DFT results

Formula & Symmetry & System & Theory & Result & experimental value \\
\hline
hexagonal Ga2TeSe & #186 & neutral Ga self-interstitial (Ga(i)), 32-atom supercell & PBE+D3(BJ) & largest shift of a host atom 0.224 Å & - \\
Ba3SrS4 & Pm-3m & neutral Sr vacancy, 32-atom cell & DFT (PBE) & mean outward shift of the defect site's first shell of neighbours 0.266 Å; largest shift of a host atom 0.266 Å & - \\
orthorhombic GeSnSi2O8 & #71 & - & DFT (PBE) & mean electronic relative permittivity 4.063; long-wavelength refractive index (mean over directions) 2.016 & - \\
monoclinic In3TeSeS & #8 & nanosheet, 2 monolayers & r²SCAN+D4 & electron affinity 4.32 eV & - \\
Ge & P43212 & (001) surface, 5.4 Å film, hydrogen-capped & PET-OMat-S (machine-learned potential) & surface energy relative to the bulk and H2 molecules 0.341 J/m² & - \\
tetragonal cupric oxide(101) & #131 & 10.1 Å thick layer & DFT (r2SCAN) & work function 5.46 eV & CuO (C2/c): work function = 5.34 eV (photoelectric threshold of semiconductor, surface possibly not fully clean) \\
trigonal HfTiS2Se2 & #164 & Ta atom occupying a Hf lattice site (TaHf), 1/4 substitution & PBE+D3(BJ) & lattice constant a 3.501 Å; lattice constant c 11.58 Å; mean distance from the doped site to its 6 nearest neighbours 2.592 Å; change in volume per atom -2.054 % & - \\
PbSnSeS & - & nanosheet & DFT (PBEsol) & mean in-plane Young's modulus of the sheet 52.02 N/m & - \\
cubic ZrNi5 & #216 & neutral antisite Zr on the Ni sublattice (ZrNi) (16-fold site), 24-atom supercell & optB88-vdW & density of states within about 0.4 eV of the Fermi level 0.799 states/eV per atom & - \\
Li8SeS3 & Pm-3m & neutral Li-on-Se antisite, 48-atom cell & DFT (PBE) & mean outward shift of the defect site's first shell of neighbours 0.142 Å; largest shift of a host atom 0.142 Å & - \\
monoclinic Sc5AlN6(100) & #12 & 20.1 Å thick layer & DFT (PBE) & ionization energy 3.36 eV & - \\
1T-TaS2 & P-3m1 & sheet, 1 layer & rVV10 & work function 5.18 eV & TaS2 (P-3m1): work function = 5.2 eV \\
PdNi3Si4 & P21/m & (010) surface, 8.5 Å film & DFT (r2SCAN) & density of states within about 0.2 eV of the Fermi level 0.357 states/eV per atom & - \\
trigonal Pt2CuAl6 & #164 & - & MS2 & density of states within about 0.4 eV of the Fermi level 0.340 states/eV per atom & - \\
trigonal Zr4Al2CN & #164 & O atom occupying a C lattice site (OC), 1/4 substitution & DFT (PBEsol) & substitution energy -3.76 eV & - \\
rhombohedral BaAl2B2O7 & #155 & neutral vacant Ba site (VBa), 48-atom host supercell, chemical potentials taken from the elemental phases & MACE-MPA-0 (machine-learned potential) & formation energy 7.59 eV & - \\